crystal, space group, system, theory, theoretical smallest direct gap [eV], observed
Pb2Cd2SnS5, R3m, -, HSEsol, 0.940, -
Ga2AlNP2, Imm2, at 10 GPa, HSE06@PBE, 1.276, -
orthorhombic GaB3N2As2, Pmm2, -, HSE03, 1.716, -
W2Mo2SeS7, Cm, "+3% biaxial strain in the (100) plane, other dimensions held", r²SCAN+rVV10, 1.053, -
monoclinic NbPO5 (niobyl phosphate), Cc, using the NbSbO5 cell parameters, r²SCANh, 4.054, -
chalcopyrite MgSiN2, I-42d, "-3.6% biaxial strain in the (001) plane, other dimensions held", r²SCAN+D4, 4.347, "MgSiN2 (Pna21): smallest direct gap = 6.35 eV (film, optical transmittance)"
NaNbN2, R-3m, -, GW (G0W0@PBE), 2.018, -
orthorhombic GeSiO4, Cmmm, -, PBE, 2.695, -
trigonal Si3H, P-3m1, -, GW (G0W0@PBEsol), 2.041, -
Na2CuLaCl6, Fm-3m, at 2 GPa, PBE, 1.577, -
cubic aluminum monophosphide, -, -1% (001) biaxial strain, HSE06@PBE, 4.212, unstrained AlP (F-43m): smallest direct gap = 3.62 eV (experimental value from Madelung's handbook)
monoclinic Na2H2SbCl, Pm, at 2 GPa, HSE06@PBE, 1.571, -
InGa2P3, P3m1, +1.5% biaxial strain in the (0001) plane, GLLB-SC, 1.758, -
cotunnite (PbCl2), Pnma, "+1.6% uniaxial strain along [100], other dimensions held", r²SCAN, 4.421, "PbCl2 (Pnma): band gap = 4.86 eV (probably a direct gap, at an unstated temperature, from optical spectra, on microcrystals embedded in NaCl)"
rhombohedral ScInGaAlO6, R3, +3% (0001) biaxial strain, GW (G0W0@PBE), 4.257, -
tetragonal BaSrTi2O6 (BST 50/50), P4/mmm, -, GW (G0W0@PBE), 3.151, "BaSrTi2O6 (alloy, Pm-3m): smallest direct gap = 3.96 eV (film, optical transmittance)"
monoclinic Sc2MgCdIn2O8, Pm, -, LDA, 1.776, -
trigonal In2Ga2SSe3, P3m1, at 2 GPa, GW (G0W0@PBE), 1.367, -
trigonal HgMgS2, P3m1, under uniaxial strain of -1% in the [0001] direction, PBE0@PBE, 2.366, -
Au2BrCl, I41md, -, HSE06@PBE, 2.195, -
trigonal GaAlN2, P3m1, -0.5% (0001) biaxial strain, HSE06@PBE, 4.232, -
NaIO2F2, Cmcm, +1.2% biaxial strain in the (010) plane, HSE06@PBE, 5.953, -
CdI2-type magnesium diiodide, -, -2% (0001) biaxial strain, r²SCAN+D3(BJ), 4.729, -
PbGeO4, Pmn21, on the lattice of SnGeO4, PBE, 0.729, -
trigonal Ga5Al3S8, P3m1, -, LDA, 1.903, -
α-calcium difluoride, -, -, r²SCAN+D3(BJ), 8.328, smallest direct gap = 12.1 eV (far-UV reflectance)
rhombohedral AgCuCl2, R-3m, at 16 GPa, r²SCANh, 1.985, -
tetragonal Sn2HfZrO6, P4/mmm, -, PBEsol, 1.689, -
tetragonal Al3PAs2, I-4m2, using the Ga3PAs2 cell parameters, PBE, 1.845, -
gamma-trisilicon tetranitride, Fd-3m, at 4 GPa, PBEsol0, 5.494, Si3N4 (Fd-3m) at ambient pressure: band gap = 5.05 eV
tetragonal CaPb2Sn3O9, P4mm, -, optB88-vdW, 1.776, -
tetragonal CaCdHg6S8, P-42m, at 4 GPa, HSE06@PBE, 1.149, -